Computed values

Formula & Symmetry & System & Functional & Remark & Vacuum work function [eV] & measured \\
\hline
TiSTe & - & 2D form & DFT (LDA) & doubtful & 5.26 & - \\
ScSbSeTe$_2$ & #160 & 2D form, 2-layer-thick film & rev-vdW-DF2 & doubtful & 5.76 & - \\
PdBiSb(001) surface & #2 & slab thickness = 12.6 Å & AM05 & - & 3.85 & - \\
rhombohedral graphite (C) & R-3m & sheet, 4 layers & vdW-DF & doubtful & 4.45 & C (graphene, P63/mmc): work function 4.34 eV (monolayer, film) \\
MoReS2Te2 & Imm2 & (110) surface, 15.0 Å film & RPBE & - & 4.44 & - \\
CoNiSi2 & Pmc21 & (010) surface, 11.7 Å film & DFT-PBE & - & 4.18 & - \\
TiNbO$_4$ & - & (100)-oriented film, thickness ≈ 10 Å, indexed as {110} in the underlying tetragonal cell, S substituted for the outermost O & revPBE+U & - & 5.09 & - \\
VCoSi & F-43m & (110) surface, 15.3 Å film & DFT-PBEsol & - & 4.21 & - \\
TaMoSe$_4$ & #8 & 2D form, 2-layer-thick film & DFT (LDA) & - & 5.82 & - \\
Mn$_2$Al$_5$(100) surface & #127 & slab thickness = 13.2 Å & DFT (LDA) & - & 4.14 & - \\
ordered W$_{0.75}$Mo$_{0.25}$(010) surface & #65 & slab thickness = 6.7 Å & DFT-r2SCAN & - & 4.87 & - \\
InCu$_2$Sb(11$\bar{2}$0) surface & #187 & slab thickness = 8.4 Å & AM05 & - & 4.33 & - \\
AgCu(001) surface & #12 & slab thickness = 8.6 Å & DFT-PBEsol & - & 4.56 & - \\
L12 ZrIr$_3$(111) surface & - & slab thickness = 9.2 Å & PBE+SOC & - & 4.63 & - \\
Al2AsSb & R3m & (11-20) surface, 6.3 Å film & DFT-PBEsol & - & 5.10 & - \\
Ca2Ge & Pnma & (010) surface, 7.2 Å film & DFT-PBEsol & - & 3.31 & - \\
NaTl & Pm-3m & (110) surface, 8.1 Å film & DFT-PBE & - & 3.17 & - \\
Ni & - & (111)-oriented film, ≈12 Å thick, Ni → Pd substitution at the outermost Ni sites & DFT-PBE & - & 5.19 & - \\
NbWMo & P3m1 & (11-20) surface, 6.7 Å film & DFT-PBEsol & - & 4.72 & - \\
Fe$_2$CoAl(110) surface & #123 & slab thickness = 7.7 Å & BLYP & - & 4.02 & - \\
RuWO$_5$(010) surface & #38 & slab thickness = 7.8 Å & DFT-PBEsol & - & 5.29 & - \\
Al & Fm-3m & (110) surface, 8.5 Å film & DFT-PBE & - & 3.91 & work function 4.3 eV (fcc, (110) face, ultraviolet photoemission) \\
LuNi$_2$B$_2$C(100) surface & #139 & slab thickness = 6.9 Å & DFT-PBE & - & 4.28 & - \\
LiNiOS(11$\bar{2}$0) surface & #156 & slab thickness = 4.5 Å & DFT-PBE & - & 5.05 & - \\